Ag3Sb [Pmmn, no. 59], +2.25% biaxial strain in the (010) plane | r²SCAN+SOC | volume 20 Å³/atom; vs measured: unstrained Ag3Sb (Pmmn): volume 19.03 Å³/atom (diffraction)
WCoPt [Imm2], +2% uniaxial strain along [010], other dimensions held | r2SCAN meta-GGA | mean nearest-neighbor separation 2.634 Å | shortest Pt–neighbor distance in the first coordination shell 2.641 Å | first-shell Pt bond distance (max.) 2.737 Å
Ca2NaKBr6 [R3, no. 146] | DFT (PBEsol) | volume 32 Å³/atom
ZnTeO4 [P2/c], at 8 GPa | PBEsol+D3 | computed band-gap energy 1.2 eV
Y3Bi5O4 [C2] | r2SCAN meta-GGA | crystal density 7.713 g/cm³ | mean nearest-neighbor separation 2.404 Å | a-axis length 7.066 Å | lattice constant b 12.41 Å | c-axis length 7.009 Å | conventional unit cell angle β 105.5 °
GaRh5CoMo [Pmmm, no. 47] | HSE06 hybrid DFT | density of electronic states g(E) within roughly 0.2 eV on either side of the Fermi level 0.376 states/eV per atom
CaSe3 [Aea2, no. 41] | DFT (PBEsol) | lowest optical phonon frequency at Γ (imaginary shown as negative) -57.86 1/cm
In2Au2Ca [I4/mmm, no. 139] | r2SCAN meta-GGA | formation energy per atom -0.6 eV atom⁻¹
AuCaP [P6_3/mmc, no. 194] | HSE06 hybrid DFT (remark: doubtful: it includes the strain energy of another functional's geometry) | formation energy per atom -0.9 eV atom⁻¹
NiAgY [Imma, no. 74] | r2SCAN meta-GGA | formation energy per atom -0.2 eV atom⁻¹
PtZrSe2Te2 [Cm, no. 8] | r²SCAN+D3(BJ) | density of electronic states g(E) within roughly 0.4 eV on either side of the Fermi level 0.202 states/eV per atom | frequency of the highest optical mode at Γ in the computed cell 242.8 1/cm
Zn3Sc [Pm-3m, no. 221] | rev-vdW-DF2 | computed band-gap energy 0.0 eV
barium indium oxide (Ba2In2O5) [P4/mmm, no. 123] | DFT (PBEsol) | Hill shear modulus 28.73 GPa | aggregate Young's modulus Y (VRH) 78.97 GPa | stiffness matrix element C11 160.1 GPa | stiffness matrix element C12 151.4 GPa | stiffness matrix element C13 59.08 GPa
yttrium oxide fluoride (YOF) [Pnma, no. 62] | DFT (PBEsol) | crystal density 5.106 g/cm³ | mean nearest-neighbor separation 2.260 Å | a-axis length 7.693 Å | lattice constant b 3.677 Å | c-axis length 5.698 Å | average distance from the Y site to its 7 nearest neighbors 2.285 Å; vs measured: YOF (rhombohedral, R-3m): density 5.23 g/cm³ (powder, X-ray density, X-ray diffraction)
MgAsPN4 [Cc, no. 9] | r2SCAN meta-GGA | me* 0.45 m_0
wolframite-type scandium orthoniobate [P2/c, no. 13], +1% biaxial strain in the (001) plane | r²SCAN0 | computed band-gap energy 6.2 eV; vs measured: ScNbO4 (P2/c): optical gap 4.8 eV (from a fit with excitons, not a Tauc plot, at room temperature, by diffuse reflectance, on a powder)
double perovskite barium lutetium tantalate | r²SCAN+rVV10 | volume 15 Å³/atom
Sr6Te4SSe [C2/m] | optB88-vdW (remark: doubtful: it includes the strain energy of another functional's geometry) | E_mix (ref. Sr6S5Se and Sr6Te5Se, both C2/m) 23.21 meV atom⁻¹
NbFeIr6 [P-6m2] | r²SCAN+SOC (remark: not the ground state) | net spin moment 0.4 μB per atom
YTeH [P-6m2, no. 187] | HSE06 hybrid DFT | computed band-gap energy 2.3 eV
Fe [Fm-3m] | LAK (remark: doubtful) | density of electronic states g(E) within roughly 0.4 eV on either side of the Fermi level 1.678 states/eV per atom
GaPtBa [P6_3/mmc, no. 194] | PBEsol+SOC (remark: doubtful) | density of electronic states g(E) within roughly 0.2 eV on either side of the Fermi level 0.705 states/eV per atom
MgCdZn2S4 [R3m] | PBEsol+U | hole conductivity effective mass (directional harmonic mean) 0.552 m_0
CuY2La [P4/mmm, no. 123] | DFT-LDA (remark: doubtful: it relaxed to a cell whose proportions differ from the given one's by over 8%) | formation energy per atom -0.1 eV atom⁻¹
MgZr2ScN [P4/mmm, no. 123], +1.6% biaxial strain in the (001) plane | PET-OMat-S (machine-learned potential) | volume 19 Å³/atom
NbTaGe3As [Cm, no. 8] | HSE06 hybrid DFT | density of electronic states g(E) within roughly 0.2 eV on either side of the Fermi level 0.396 states/eV per atom
Cu2BeBr2Cl2 [Fmm2, no. 42] | PBEsol+D3(BJ) | hole conductivity effective mass (directional harmonic mean) 1.511 m_0
Ga2MgTe3Se [P1, no. 1] | DFT (PBEsol) | formation energy per atom -0.5 eV atom⁻¹
Zn3HgS3Te [R3m, no. 160] | HSE06 hybrid DFT (remark: doubtful: it includes the strain energy of another functional's geometry) | formation energy per atom -0.7 eV atom⁻¹
Al2BP3 [I-4m2, no. 119] | r2SCAN meta-GGA | computed band-gap energy 1.2 eV
CsInW2O8 [P-3m1] | DFT (PBEsol) (remark: doubtful: two programs disagree under PBEsol) | me* 1.93 m_0
Fe5Al4Si [P4/mmm], -3% biaxial strain in the (110) plane | PET-OMat-S (machine-learned potential) (remark: without LO-TO splitting) | ω_max(Γ) 410 1/cm